DFT results

Calculations on Ga2CS (space group R3m) (-1% uniaxial strain along [0001]) with AM05 yield a volume of 16.0 Å³ per atom.

Calculations on rubidium silver bismuth chloride (Rb2AgBiCl6) (space group Fm-3m) with CHGNet 0.3.0+D3(BJ) (machine-learned potential) yield a volume of 30.4 Å³ per atom.

Calculations on Fe3ReO6 (space group P2_1/c) with PBE+U yield a volume of 11.2 Å³ per atom.

With PBEsol, we obtain for Ti4AgCu3 (space group Amm2) (biaxial ε∥ = +1%, (001) plane) a volume of 14.6 Å³ per atom.

With PET-OMat-S (machine-learned potential), we obtain for ordered Hf0.6Zr0.4C (space group R-3m) (under uniaxial strain of +1% in the [0001] direction) a volume of 12.8 Å³ per atom.

With LDA, we obtain for PtPb2 (space group P-3m1) a volume of 25.0 Å³ per atom.

Calculations on BAlSbAs (space group P1) with PBEsol yield a volume of 20.5 Å³ per atom.

Calculations on table salt (NaCl) (space group P6_3/mmc) with MACE-MPA-0+D3(BJ) (machine-learned potential) yield a volume of 26.9 Å³ per atom. Measurements on NaCl (Fm-3m) find a volume of 22.19 Å³/atom (diffraction).

Calculations on thortveitite-type indium germanate with revPBE yield a volume of 14.0 Å³ per atom. When it is measured, the volume is 12.73 Å³/atom (300 K, diffraction).

With PBE, we obtain for Ti3VO8 (space group P-4m2) (under uniaxial strain of -3% in the [001] direction) a volume of 11.4 Å³ per atom.

With PBE, we obtain for LaAgOTe (space group P3m1) a volume of 26.3 Å³ per atom.

Calculations on ordered V5Ge1.5Si1.5 (space group P-62m) with SevenNet-0 (machine-learned potential) yield a volume of 13.7 Å³ per atom.

With r2SCAN, we obtain for ordered SrHf0.5Ti0.5O3 (space group Amm2) (biaxial ε∥ = +3%, (100) plane) a volume of 13.7 Å³ per atom.

With PET-MAD-S 1.6 (machine-learned potential), we obtain for η2-AlCu (space group C2/m) (under uniaxial strain of +2.4% in the [001] direction) a volume of 13.9 Å³ per atom. When unstrained AlCu (C2/m) is measured, the volume is 14.03 Å³/atom (diffraction).

With MACE-MPA-0 (machine-learned potential), we obtain for Ti4CN3 (space group Pmmm) (external pressure of 12 GPa) a volume of 9.3 Å³ per atom.

With PBEsol, we obtain for Na2PO8Cl (space group P3) a volume of 25.8 Å³ per atom.